{"compound": "Ta2Ga", "space_group": "#140", "system": "(101) facet", "method": "DFT (r2SCAN)", "work function [eV]": 4.08}
{"compound": "GaAl2P3", "space_group": "#9", "system": "neutral Al monovacancy (V(Al))", "method": "DFT (r2SCAN)", "change in total cell magnetization due to one vacancy [μB]": 3}
{"compound": "Sc23MoSe24S24", "space_group": "P1", "method": "DFT (r2SCAN)", "remark": "the magnetic order is undecided", "magnetization M [μ_B/atom]": 0.04}
{"compound": "HgPdP2O7", "space_group": "#15", "method": "DFT (r2SCAN)", "magnetization M [μ_B/atom]": 0.00}
{"compound": "TaCoNi2", "space_group": "#38", "system": "(100) facet", "method": "DFT (r2SCAN)", "E_ads of H2O (r2SCAN) [eV]": -0.97, "E_ads of NH3 (r2SCAN) [eV]": -1.38, "E_ads(H2O) − E_ads(NH3) (r2SCAN) [eV]": 0.414}
{"compound": "Bi2SnSe4", "space_group": "#166", "method": "r2SCAN+rVV10", "hydrogenic donor binding energy [meV]": 0.5, "donor Bohr radius [Å]": 178.2, "effective static dielectric constant seen by a point charge": 82.0}
{"compound": "CuTl2As", "space_group": "R3m", "method": "DFT (r2SCAN)", "magnetization M [μ_B/atom]": 0.00}
{"compound": "ScSb3Te6", "space_group": "#166", "system": "Sn on the Sb site (Sn(Sb))", "method": "the study of a defect in HSE06 (with r2SCAN+rVV10's lattice and size correction)", "E_A − E_VBM of the defect (HSE06) [eV]": 0.25, "HSE06 depth of the defect's deepest level from the nearer band edge [eV]": 0.25}
{"compound": "La3Pd2Cu3", "space_group": "#189", "method": "r2SCAN+rVV10", "ΔE_f [eV/atom]": -0.39}
{"compound": "Hg3BeS4", "space_group": "#121", "system": "(110) facet", "method": "r2SCAN+rVV10", "specific surface energy [J/m2]": 0.47}
{"compound": "LiTaO2", "space_group": "#194", "system": "neutral O monovacancy (V(O))", "method": "DFT (r2SCAN)", "change in total cell magnetization due to one vacancy [μB]": 0.00}
{"compound": "olivine-type LiCoPO4", "method": "r2SCAN+U", "theoretical band gap [eV]": 3.39, "measured": "optical gap = 4.6 eV (powder, main absorption edge in diffuse reflectance)"}